SbRh₃ [Pm3̄m, cubic] by HISS => calculated E_gap 0.00 eV
calcium cadmium oxide (CaCdO₂) [P4/nmm, tetragonal], 4 + 4 superlattice by LDA => calculated E_gap 0.53 eV; vs experiment: Cd0.5Ca0.5O (alloy, Fm-3m): optical gap 2.83 eV
barium strontium magnesium sulfide (Ba₂SrMgS₄) [P2/m, monoclinic] by GGA-PBEsol => conduction-band effective mass 0.43 m_e
Nb2Ta2Co6AgIr [R3m], 1 + 1 superlattice by GGA-PBEsol => average DOS within approximately ±0.4 eV of the Fermi level 1.361 states/eV per atom
MgCdY6Al4 [P4/mmm], 1 + 1 superlattice by OFR2 (remark: doubtful: it includes the strain energy of another functional's geometry) => formation energy per atom -0.39 eV per atom
In₂BPBi₂ [I4̄m2, tetragonal] by PET-OMAD-S (machine-learned potential) => G_VRH 19.03 GPa, Young's modulus (Voigt–Reuss–Hill average) 51.05 GPa, elastic modulus C11 73.76 GPa, elastic modulus C12 37.71 GPa, elastic modulus C13 45.83 GPa, elastic modulus C33 79.57 GPa
Cs₂CAs₂ [C2/m, monoclinic] by r²SCAN (remark: doubtful) => orientationally averaged effective hole mass (harmonic average) 1.452 m_e
TaNb5 [P-3m1] by AM05 => average DOS within approximately ±0.4 eV of the Fermi level 1.404 states/eV per atom
PbZnSeTe, 2D form by rVV10 => calculated E_gap 1.14 eV
yttrium titanium germanide (YTiGe) [P4/nmm, tetragonal] by PBEsol+U => average DOS within approximately ±0.4 eV of the Fermi level 1.065 states/eV per atom
MnCu intermetallic [Pmmm, orthorhombic], 1 + 1 superlattice by GGA-PBEsol => average volume per atom 11.3 Å³ per atom
sodium copper manganese telluride (NaCuMnTe₂) [P3m1, trigonal] by r²SCAN (remark: doubtful) => conduction-band effective mass 1.98 m_e
OsRuAl4 [Pmc21], 1 + 1 superlattice by HSE => calculated E_gap 0.00 eV
Y₂Ir₂AlGa₂ intermetallic [Cm, monoclinic] by MACE-MPA-0 (machine-learned potential) => average volume per atom 19.1 Å³ per atom
MoWCoNi intermetallic [P4/nmm, tetragonal], 1 + 1 superlattice by GGA-PBEsol => magnetic moment 0.10 μB per atom
SnS2 [I-42d] by HSE => calculated E_gap 3.14 eV; vs experiment: SnS2 (P-3m1): band gap 2.17 eV